{"compound": "BaBi₂Cl₈", "space_group": "C2/m", "method": "PBEsol", "mean distance from Bi to its 8 nearest neighbours [Å]": 2.829}
{"compound": "Cu", "space_group": "Fm-3m", "system": "(110) surface, 5.1 Å film", "method": "PBEsol+D3(BJ)", "work function [eV]": 4.56, "lab value": "work function = 4.48 eV (single crystal, (110) face, photoelectric yield)"}
{"compound": "ZrSnS₄(110) surface", "space_group": "Imma", "system": "10.2 Å film", "method": "PBE", "ionization energy [eV]": 6.15}
{"compound": "SnGe3Se3Te", "space_group": "Pm", "system": "neutral Te vacancy, 32-atom cell, from the pure elements", "method": "LDA", "defect formation energy [eV]": 1.91}
{"compound": "Si(110) surface", "space_group": "Ia-3", "system": "4.7 Å film, hydrogen-capped", "method": "PBE", "ionization energy [eV]": 5.06}
{"compound": "TaNbC(11-20) surface", "space_group": "P3m1", "system": "6.2 Å film", "method": "PBEsol", "mean distance to the nearest neighbour [Å]": 2.103, "distance between the film's outermost nuclei [Å]": 4.538, "shortest distance between two atoms [Å]": 2.071}
{"compound": "GeBiSb₃Te₇", "space_group": "P3m1", "system": "neutral vacant antimony site (VSb) (site 2 of 3), 36-atom cell, from the pure elements", "method": "rev-vdW-DF2", "defect formation energy [eV]": 1.76}
{"compound": "MnFeNi₂(100) surface", "space_group": "I-4m2", "system": "3.5 Å film", "method": "LDA", "remark": "not the ground state; doubtful: it includes the strain energy of another functional's geometry", "surface energy [J/m2]": 3.11}
{"compound": "Cd3Ga2SnO8", "space_group": "Cm", "method": "LDA", "mean distance from Ga to its 5 nearest neighbours [Å]": 1.936}
{"compound": "In₃Ga₃PAs₅", "space_group": "R3", "system": "cadmium on the indium site (CdIn) (site 3 of 3), 1 in 12", "method": "PET-OMat-S (machine-learned potential)", "substitution energy [eV]": 0.53}
{"compound": "MgZn₃S₃Te", "space_group": "P3m1", "system": "neutral vacant magnesium site (VMg), 32-atom cell", "method": "PBEsol", "mean outward shift of the defect site's first shell of neighbours [Å]": -0.125, "largest shift of a host atom [Å]": 0.215}
{"compound": "rutile-type ZnF₂", "system": "neutral vacant fluorine site (VF), 24-atom cell, F-rich", "method": "PBE", "defect formation energy [eV]": 5.04}
{"compound": "HfTe2", "space_group": "Fd-3m", "system": "(001) surface, 14.1 Å film", "method": "r2SCAN", "mean distance to the nearest neighbour [Å]": 2.835, "distance between the film's outermost nuclei [Å]": 11.99, "shortest distance between two atoms [Å]": 2.759}
{"compound": "AlN", "system": "zinc on the aluminum site (ZnAl), 1 in 24", "method": "vdW-DF-cx", "remark": "doubtful: it includes the strain energy of another functional's geometry", "substitution energy [eV]": 4.36}
{"compound": "BiSb₃Te₆", "space_group": "Cm", "system": "isolated sheet, 1 layer", "method": "revPBE+D3(BJ)", "electron affinity [eV]": 4.15}
{"compound": "L10 AuCu(110) surface", "system": "6.0 Å film", "method": "PBEsol", "mean distance to the nearest neighbour [Å]": 2.643, "distance between the film's outermost nuclei [Å]": 4.005, "shortest distance between two atoms [Å]": 2.619}
{"compound": "W₃Mo₂(010) surface", "space_group": "Fmmm", "system": "4.5 Å film", "method": "r2SCAN", "work function [eV]": 4.60}
{"compound": "TaVP₂(010) surface", "space_group": "Imm2", "system": "8.2 Å film", "method": "r2SCAN", "calculated band gap [eV]": 0.00}
{"compound": "ilmenite CoTiO₃", "method": "rigid-ion Morse (force field)", "volume [Å³/atom]": 10.6, "lab value": "volume = 10.31 Å³/atom (diffraction)"}
{"compound": "TiIrSi₂", "space_group": "P2₁/m", "method": "LDA", "density of states within about 0.2 eV of the Fermi level [states/eV per atom]": 0.536}
{"compound": "zinc-blende SnC", "method": "optB88-vdW", "calculated band gap [eV]": 0.85}
{"compound": "B1 InN", "method": "PBEsol", "density of states within about 0.4 eV of the Fermi level [states/eV per atom]": 0.170, "shear modulus (Hill average) [GPa]": 104.5, "Young's modulus (Hill average) [GPa]": 262.5, "elastic constant C11 [GPa]": 286.6, "elastic constant C12 [GPa]": 124.9, "elastic constant C44 [GPa]": 124.1}
{"compound": "MoWSe₄", "system": "isolated sheet", "method": "PET-MAD-S 1.6+D3(BJ) (machine-learned potential)", "remark": "doubtful: the cell and its end members may not have kept one structure", "energy of mixing from MoSe2 and WSe2 as such sheets [meV/atom]": -0.119}
{"compound": "In5Sb4Bi", "space_group": "R3m", "system": "(11-20) surface, 4.6 Å film", "method": "PBE+D3", "calculated smallest direct gap [eV]": 1.437}
{"compound": "ScAlN₂", "space_group": "P4/mmm", "system": "neutral vacant scandium site (VSc), 64-atom cell, from the pure elements", "method": "r2SCAN+rVV10", "defect formation energy [eV]": 9.70}
{"compound": "Fe4Co", "space_group": "I4/m", "system": "(110) surface, 9.0 Å film", "method": "BLYP", "remark": "doubtful: it includes the strain energy of another functional's geometry", "surface energy [J/m2]": 2.14}
{"compound": "Sc₃In₂GaN₆", "space_group": "C2/m", "method": "PBEsol", "density [g/cm³]": 6.322, "mean distance to the nearest neighbour [Å]": 2.212, "lattice constant a [Å]": 5.553, "lattice constant b [Å]": 9.625, "lattice constant c [Å]": 5.417, "β of the conventional cell [°]": 109.9}
{"compound": "Pb₂SnBr₂I₄", "space_group": "P3m1", "system": "tellurium on the bromine site (TeBr) (next to 3 Pb), 1 in 8", "method": "HSE06@PBE", "calculated widest gap near the Fermi level [eV]": 1.962, "calculated gap between filled and empty levels [eV]": 0.147, "net spin moment of the cell [μB]": 0.975, "largest spin moment on one atom [μB]": 0.202}
{"compound": "Sr2MgH6", "system": "(10-10) film, about 9 Å thick (on the ordered crystal's own axes), with Cl for the outermost H", "method": "HSE06@PBE", "calculated band gap [eV]": 3.32}
{"compound": "Zr₂SeS₃", "system": "isolated sheet", "method": "GFN1-xTB (tight binding)", "remark": "doubtful", "hole mass (harmonic mean over directions) [m_e]": 0.582}
{"compound": "Pt₂Pd₂GeSi₃", "space_group": "Pm", "method": "LDA+SOC", "density of states within about 0.4 eV of the Fermi level [states/eV per atom]": 0.281}
{"compound": "Li₂ClBr(11-20) surface", "space_group": "P3m1", "system": "12.0 Å film", "method": "PBEsol", "electron affinity [eV]": 1.98}